Computed values

HSE06+D3 gives ZrSe2O6 (P-3m1) (+1.5% biaxial strain in the (0001) plane) (remark: doubtful: it relaxed to a cell whose proportions differ from the given one's by over 8%) a cell volume per atom of 17 Å³ per atom.
Experiment gives PuPt3 (Pm-3m) a volume of 17.29 Å³/atom (diffraction). PBEsol predicts that PuPt3 (P4/mmm) (remark: not the ground state) has a cell volume per atom of 17 Å³ per atom.
HISS predicts that ScPt5P (P4/mmm) has a cell volume per atom of 15 Å³ per atom.
r²SCAN gives SrLiBi (P-6m2) a cell volume per atom of 30 Å³ per atom.
PBEsol gives BeMnS2 (I-42d) a cell volume per atom of 17 Å³ per atom.
r²SCAN gives HfSi5CGe5 (P3m1) a cell volume per atom of 20 Å³ per atom.
PBEsol gives RbNa2Ag3P2 (R-3m) a cell volume per atom of 23 Å³ per atom.
PBEsol predicts that La5Nb2O12 (C2/m) has a cell volume per atom of 15 Å³ per atom.
r²SCAN gives Ir8Si (I4/mmm) a cell volume per atom of 14 Å³ per atom.
PBEsol gives MnRuRhGe (F-43m) (-3% biaxial strain in the (001) plane) a cell volume per atom of 13 Å³ per atom.
PBEsol predicts that In4BiS3 (I4/mmm) has a cell volume per atom of 24 Å³ per atom.
Experimentally, CaSiO3 (P-1) at ambient pressure has a volume of 13.26 Å³/atom (diffraction). LDA gives davemaoite (monocalcium silicate) (Pm-3m) (at 6 GPa) a cell volume per atom of 9 Å³ per atom.